Within LDA, Au2Pb (Fd-3m) is found to have a volume per atom of 20.6 Å³ per atom. When Au2Pb (Fd-3m) is measured, the volume is 20.75 Å³/atom (diffraction). Ni7Ta (I4/mmm, No. 139) was studied in PET-OMat-S (machine-learned potential), where its bulk modulus equals 205 GPa. Within r2SCAN, HfMo2V8W (P3m1, No. 156) (10 GPa) is found to have a computed bandgap of 0.00 eV. Within PBEsol, FeCoPt6Ni6 (Cm) is found to have a DOS within ~0.4 eV of E_F of 1.242 states/eV per atom, a spin polarisation near the Fermi level of -51.35 % and a maximum site-projected spin moment of 2.917 Bohr magnetons. HgIn4Sb4Te (R3m, No. 160) was studied in MACE-MPA-0 (machine-learned potential), where its bulk modulus equals 40 GPa. Al4As4GaP (Imm2, No. 44) was studied in r2SCAN, where its lattice constant a equals 3.983 Å, its unit-cell edge length b equals 19.92 Å, its lattice constant c equals 5.631 Å, its mass per unit volume equals 3.778 g/cc and its average distance from each atom to its closest neighbor equals 2.421 Å. Within r2SCAN, Cu7Pb (Fm-3m) is found to have a heat of formation of 0.19 eV/atom. anticotunnite lithium oxide was studied in DD-PBE0, where its computed smallest direct gap equals 8.940 eV and its median optical transition energy equals 13.00 eV. AsBa2Ge2P3 (C2, No. 5) (uniaxial [001] strain of -0.8%) was studied in GLLB-SC, where its computed smallest direct gap equals 1.587 eV. AsGa4PSb2 (Amm2, No. 38) (1 GPa) was studied in r2SCAN, where its volume per atom equals 24.6 Å³ per atom. Ba2GaNi4Zn3 (P-4m2, No. 115) (lattice fixed to that of Ba2Au4Zn3Ga) was studied in r2SCAN, where its DOS within ~0.2 eV of E_F equals 0.575 states/eV per atom. Within PBEsol, Be2Mg2PbTe5 (R3m, No. 160) is found to have a heat of formation of -0.39 eV/atom. Cd2MgZn3S6 (Pm) was studied in PBEsol, where its hole effective mass m_h* harmonically averaged over directions equals 0.457 m_0. Pd2Sc2Sn (P4/mbm, No. 127) was studied in r2SCAN, where its heat of formation equals -0.91 eV/atom. Within OFR2, Ag2Sn5 (C2/m, No. 12) is found to have a DOS within ~0.2 eV of E_F of 0.432 states/eV per atom. Within r²SCAN+D3(BJ), SeS (P1) (at 1.5 GPa) (remark: doubtful) is found to have a hole effective mass m_h* harmonically averaged over directions of 0.423 m_0.